DFT results

Crystal & Space group & Case & Theory & Driving force to decompose in water at pH 3 and 0 V [eV per atom] & Share of its atoms other than O and H that dissolve or leave as gas at pH 3 and 0 V [%] & Volume of the solids with oxygen that it turns into at pH 3 and 0 V, over its own \\
\hline
Ni5B2 & C2/c, #15 & pH: 3 & a Pourbaix diagram (r2SCAN, with tabulated energies of ions and oxides) & 0.94 & 100 & 0.0 \\